Formula; Space group; System; Method; Remark; Result; observed
WZr2S3Se3; P3m1; -; GGA-PBEsol; doubtful: it includes the strain energy of another functional's geometry; E_form -1.1 eV atom⁻¹; -
Ba2YAg5S6; C2/m; biaxially strained by +1% in the (010) plane, cell otherwise fixed; r²SCAN; without LO-TO splitting; highest optical phonon frequency at Γ 317 1/cm; -
RbLiSnCl6; P312; -; HSE; -; computed E_gap 4.4 eV; -
NaNO3; R32; -; HSE; -; average volume per atom 13 Å³/atom; NaNO3 (R-3c): volume 12.48 Å³/atom (293 K, diffraction)
TaVMoRu; P4mm; biaxially strained by +1.5% in the (100) plane, cell otherwise fixed; HSE; -; frequency of the lowest Γ-point optical mode (negative values denote imaginary frequencies) 127.1 1/cm; -
NbVCo2Sb2; P-4m2; -; MACE-MPA-0 (machine-learned potential); -; frequency of the lowest Γ-point optical mode (negative values denote imaginary frequencies) 96.75 1/cm; -
Ca2Rh3Ni; R-3m; -2% uniaxial strain along [1-100]; r²SCAN; -; frequency of the lowest Γ-point optical mode (negative values denote imaginary frequencies) 97.80 1/cm; -
CaSc2HfO6; R-3; -; r²SCAN; -; average volume per atom 14 Å³/atom; -
Cd2Zn4SeS5; P1; uniaxial strain ∥ [001]: +2%; PBEsol+D3; -; "elastic strain energy 1.839 meV per atom; uniaxial stress σ (positive in tension) 1.466 GPa"; -
Hf2SnS2Se4; P3m1; ε_biax = -1.5% in the (0001) plane; HISS; -; computed lowest direct band-gap energy E_dir 2.285 eV; -
La2Hf2O5Se2; I4/mmm; -; r²SCAN; -; E_form -3.4 eV atom⁻¹; -
ordered In0.25Al0.75As0.25Sb0.75; Cm; under 3 GPa; HSE; -; average volume per atom 28 Å³/atom; -